HSE06 gives delta-CsI3Pb a computed bandgap of 3.25 eV.
DD-r²SCANH with spin-orbit coupling predicts that Cs3Nb2AsSe11 [Cc] (on the r2SCAN+rVV10 structure) has a computed bandgap of 2.26 eV.
optB86b-vdW predicts that B6Nd [Pm-3m, #221] (remark: 4f levels left out) has a computed bandgap of 0.00 eV.
Measurements on BiO(IO3) (Pca21) find an optical gap of 3.13 eV (orthorhombic, powder, indirect, Tauc plot, UV-vis diffuse reflectance). PBEsol gives BiO(IO3) [Pca21] a computed bandgap of 2.25 eV.
r²SCAN+D4 predicts that EuPO4 [P21/c] has a computed bandgap of 0.39 eV.
G0W0 from r²SCAN predicts that antifluorite Mg2Pb (structure from r2SCAN relaxation) has a computed bandgap of 0.42 eV.
Measurements on AgNbO3 (Pbcm) find a band gap of 2.8 eV (polycrystal, UV-vis absorption). evGW0 predicts that AgNbO3 [Pbcm, #57] (structure from r2SCAN relaxation) has a computed bandgap of 3.66 eV.
Experiment gives B3CsO5 (P212121) an optical gap of 7.42 eV (absorption edge). B3LYP predicts that B3CsO5 [P212121, #19] has a computed bandgap of 7.10 eV.
LC-ωPBE predicts that Bi2I4O13 [P212121] (on the r2SCAN structure) has a computed bandgap of 9.56 eV.
In the lab, SbF3 (Ama2) shows an optical gap of 4.3 eV (UV-vis-NIR absorption edge). PBEsol predicts that SbF3 [Ama2] has a computed bandgap of 4.40 eV.
Experimentally, CdTe (F-43m) has a band gap of 1.45 eV (cubic). LC-ωPBE gives zinc-blende CdTe [F-43m] (on the r2SCAN+rVV10 structure) a computed bandgap of 5.94 eV.
CAM-B3LYP predicts that Ba3Bi2O9Te [P-3c1, #165] (structure from r2SCAN relaxation) has a computed bandgap of 5.89 eV.
When O2Sb (Pna21) is measured, the band gap is 3.26 eV (powder, UV-vis absorption at room temperature). r2SCAN gives alpha-O2Sb a computed bandgap of 2.62 eV.
In experiments on InSb (F-43m), the band gap is 0.17 eV (sphalerite, 300 K, direct). r²SCAN+rVV10, corrected for spin-orbit coupling gives zincblende InSb a computed bandgap of 0.00 eV.
Measurements on B2CuO4 (I-42d) find an optical gap of 3.8 eV (onset of charge-transfer absorption; weaker crystal-field absorption at 1.35-2.5 eV). revPBE predicts that copper metaborate B2CuO4 has a computed bandgap of 0.83 eV.
In the lab, Sr2ZnSn2OS6 (P-421m) shows a band gap of 3.52 eV. G0W0 from r²SCAN gives Sr2ZnSn2OS6 [P-421m] (on the r2SCAN structure) a computed bandgap of 3.78 eV.
Experimentally, SrTa2O6 (Pnma) has a band gap of 4.4 eV (orthorhombic). mBJ gives SrTa2O6 [Pnma] (on the r2SCAN structure) a computed bandgap of 4.61 eV.
Experiment gives AsKO5Ti (Pna21) an optical gap of 3.15 eV (along c, polarized transmission). B3LYP predicts that KTP-type AsKO5Ti has a computed bandgap of 5.25 eV.
r2SCAN gives CCs2O3 [P21/c, #14] a computed bandgap of 3.96 eV.
PBE0 gives α-B4Na2O7 a computed bandgap of 7.13 eV.
r²SCANh gives BiO12P3Pb3 [Cc, #9] a computed bandgap of 5.06 eV.
G0W0 from PBE gives InKO6Te2 [Pnma, #62] (structure from r2SCAN relaxation) a computed bandgap of 4.79 eV.
r²SCANh gives CuIn3K2Se6 [C2/c, #15] a computed bandgap of 1.79 eV.
When BaS3Zr (Pnma) is measured, the band gap is 1.92 eV (single crystal, 295 K, band-to-band photoluminescence). MS2 predicts that perovskite BaS3Zr [Pnma, #62] has a computed bandgap of 1.36 eV.